AlGeTe₃ in P-31m, No. 162
functional: r²SCAN+SOC
r²SCAN bandgap including SOC: 1.16 eV

tungsten disulfide in P-6m2, No. 187
functional: r²SCAN+SOC
r²SCAN bandgap including SOC: 1.37 eV
expt.: WS2 (P-6m2): optical gap = 2.0 eV (film, 1 layer, photoluminescence)

barium magnesium rhenium oxide (Ba₄MgRe₂O₁₂) in R3m, No. 160
functional: r²SCAN+SOC
r²SCAN bandgap including SOC: 2.39 eV

Cs₂SiOS₂ in P-1, No. 2
functional: r²SCAN+SOC
r²SCAN bandgap including SOC: 3.91 eV

ZnGeN2 in P21/c
functional: r²SCAN+SOC
r²SCAN bandgap including SOC: 2.06 eV
expt.: ZnGeN2 (orthorhombic, Pna21): band gap = 3.3 eV

strontium yttrium titanium nitride (SrY₂TiN₄) in Cmcm, No. 63
functional: r²SCAN+SOC
r²SCAN bandgap including SOC: 1.76 eV

SiO2 in C2221
functional: r²SCAN+SOC
r²SCAN bandgap including SOC: 6.33 eV
expt.: SiO2 (amorphous): band gap = 8.8 eV (photoconductivity threshold taken as the gap)

thallium dodecahydro-closo-dodecaborate in Fm-3, No. 202
functional: r²SCAN+SOC
r²SCAN bandgap including SOC: 4.15 eV

C₁₁H₁₆N₆O₆ in P-1, No. 2
functional: r²SCAN+SOC
r²SCAN bandgap including SOC: 3.73 eV

YbNa₂GeO₄ in I-42m, No. 121
functional: r²SCAN+SOC
r²SCAN bandgap including SOC: 0.00 eV

Ca3In2Cl8 in C2/m
functional: r²SCAN+SOC
r²SCAN bandgap including SOC: 4.22 eV

In₃O₂F₅ in Pnma, No. 62
functional: r²SCAN+SOC
r²SCAN bandgap including SOC: 2.11 eV